{"formula": "CoNi4Al5", "sg": "#12", "xc": "DFT-PBEsol", "Θ_D (elastic) [K]": 545.1}
{"formula": "Sc3InS6", "sg": "R3", "case": "As substituting for S (site 2 of 2), 4.17% As", "xc": "DFT-PBEsol", "calculated energy of the lowest unoccupied state relative to the highest occupied state [eV]": 0.314}
{"formula": "Ti4AlC2S", "sg": "#187", "case": "neutral aluminum monovacancy (VAl), 32-atom supercell, elemental reference states", "xc": "PET-MAD-S 1.6 (machine-learned potential)", "defect formation enthalpy ΔH_f [eV]": 3.1}
{"formula": "TaNb3W4", "sg": "#47", "case": "molybdenum-for-tungsten substitution (MoW) (next to 8 Nb), 6.25% Mo doping", "xc": "r2SCAN+SOC", "average DOS within approximately ±0.4 eV of the Fermi level [states/eV per atom]": 0.735}
{"formula": "Mg2BrI3", "sg": "Pm", "case": "sheet, 1 layer", "xc": "DFT (LDA)", "IP [eV]": 6.5}
{"formula": "Sc8Hf2Zr", "sg": "#2", "case": "niobium-for-scandium substitution (NbSc) (next to 2 Hf, 9 Sc and 1 Zr), 1 in every 24 substituted", "xc": "SOGGA11", "remark": "doubtful: it includes the strain energy of another functional's geometry", "substitution energy [eV]": 0.4}
{"formula": "Ni2Cu4Al9", "sg": "#164", "case": "cadmium-for-copper substitution (CdCu) (next to 8 Al and 3 Ni), 1 in every 12 substituted", "xc": "AM05", "average DOS within approximately ±0.4 eV of the Fermi level [states/eV per atom]": 0.238}
{"formula": "Ti2Ga5 (100) surface", "sg": "#127", "case": "13.6 Å thick film", "xc": "DFT-r2SCAN", "average DOS within approximately ±0.2 eV of the Fermi level [states/eV per atom]": 0.737}
{"formula": "CsRbNiCl5", "sg": "#44", "xc": "PET-OMat-S (machine-learned potential)", "polycrystalline transverse sound velocity [km/s]": 1.257, "Θ_D (elastic) [K]": 130.5}
{"formula": "KAgReBrCl5", "sg": "P1", "xc": "DFT-PBEsol", "effective mass of electrons [m_0]": 1.46}
{"formula": "WSe3", "sg": "#63", "xc": "r2SCAN+rVV10", "average DOS within approximately ±0.4 eV of the Fermi level [states/eV per atom]": 0.413, "G_H [GPa]": 26.69, "Young's modulus E in the Hill approximation [GPa]": 65.20, "ν_VRH": 0.222}
{"formula": "Ti2FeAl3", "sg": "#194", "xc": "DFT-PBEsol", "average DOS within approximately ±0.4 eV of the Fermi level [states/eV per atom]": 1.032, "largest local magnetic moment (spin contribution) [Bohr magnetons]": 0.002}
{"formula": "Sc3Zr (11-20) surface", "sg": "#187", "case": "8.1 Å thick film", "xc": "DFT-PBEsol", "average DOS within approximately ±0.2 eV of the Fermi level [states/eV per atom]": 1.779}
{"formula": "B2 VRu", "case": "cobalt-for-vanadium substitution (Co_V), 1 in every 16 substituted", "xc": "DFT-PBEsol", "substitution energy [eV]": 0.1}
{"formula": "YRh2B2C (100) surface", "sg": "#139", "case": "5.6 Å thick film", "xc": "DFT (LDA)", "work function Φ [eV]": 4.5}
{"formula": "Sc2SnN", "sg": "#166", "xc": "SevenNet-l3i5 (machine-learned potential)", "bulk modulus K [GPa]": 107}
{"formula": "YScCu2O4", "sg": "#164", "case": "nickel-for-copper substitution (NiCu), 1 in every 8 substituted", "xc": "B1WC", "calculated energy of the lowest unoccupied state relative to the highest occupied state [eV]": 2.858, "total magnetic moment per cell [Bohr magnetons]": 1, "largest local magnetic moment (spin contribution) [Bohr magnetons]": 0.957}
{"formula": "Cs2CdGeTe4 (100) surface", "sg": "#121", "case": "9.0 Å thick film", "xc": "DFT-r2SCAN", "IP [eV]": 5.3}
{"formula": "AgC4N3", "sg": "Ima2", "case": "sheet, 2 layers", "xc": "rVV10", "cleaving energy [J/m²]": 0.3}
{"formula": "Pt2CuAl", "sg": "#123", "case": "silver-for-aluminum substitution (AgAl), 1 in every 8 substituted", "xc": "DFT-HSE06", "substitution energy [eV]": 2.9}
{"formula": "Ti2NbMo5", "sg": "#139", "case": "neutral antisite molybdenum on the niobium sublattice (MoNb), 32-atom supercell, elemental reference states", "xc": "rVV10", "remark": "doubtful: it includes the strain energy of another functional's geometry", "defect formation enthalpy ΔH_f [eV]": -0.3}
{"formula": "BaNiF4 (010) surface", "sg": "#36", "case": "14.4 Å thick film", "xc": "DFT-HSE06", "calculated bandgap energy [eV]": 5.4}
{"formula": "Nb2Ru6B (111) surface", "sg": "#225", "case": "18.2 Å thick film", "xc": "BEEF-vdW", "remark": "doubtful: it includes the strain energy of another functional's geometry", "surface energy σ [J/m²]": 2.8}
{"formula": "HfZrSSe3", "sg": "#8", "case": "two-dimensional crystal, layer count 3", "xc": "rev-vdW-DF2", "IP [eV]": 5.8}
{"formula": "Y2Pd2In", "sg": "#127", "case": "nickel-for-palladium substitution (NiPd), 1 in every 12 substituted", "xc": "optPBE-vdW", "average DOS within approximately ±0.4 eV of the Fermi level [states/eV per atom]": 0.610}
{"formula": "BaSbAs", "sg": "P21/m", "case": "(010) surface, 10.7 Å film", "xc": "r2SCAN+SOC", "calculated bandgap energy [eV]": 0.0}
{"formula": "Tl3TaS4", "sg": "#217", "case": "molybdenum-for-tantalum substitution (MoTa), 1 in every 4 substituted", "xc": "DD-r2SCANH", "calculated widest DOS gap near the Fermi level E_F [eV]": 1.985, "calculated energy of the lowest unoccupied state relative to the highest occupied state [eV]": 0.609, "total magnetic moment per cell [Bohr magnetons]": 1, "largest local magnetic moment (spin contribution) [Bohr magnetons]": 0.805, "experimental value": "undoped Tl3TaS4 (I-43m): band gap 2.7 eV (optical absorption edge)"}
{"formula": "AuSn5Sb4", "sg": "#139", "xc": "DFT-HSE06", "average DOS within approximately ±0.2 eV of the Fermi level [states/eV per atom]": 0.460}
{"formula": "Sc4Hf4BiAs3", "sg": "#107", "xc": "DFT-PBEsol", "volume [Å³/atom]": 20}
{"formula": "W2CrS4Se2", "sg": "#156", "case": "neutral sulfur monovacancy (VS) (site 3 of 4), supercell size: 36 atoms", "xc": "rVV10", "calculated widest DOS gap near the Fermi level E_F [eV]": 0.404, "calculated energy of the lowest unoccupied state relative to the highest occupied state [eV]": 0.404}
{"formula": "Mo3Cr", "sg": "Pm-3n", "case": "neutral Mo vacancy, 32-atom cell", "xc": "r2SCAN-L", "average DOS within approximately ±0.4 eV of the Fermi level [states/eV per atom]": 0.847}
{"formula": "IrRh4 (10-11) surface", "sg": "#166", "case": "9.3 Å thick film", "xc": "DFT-r2SCAN", "work function Φ [eV]": 4.9}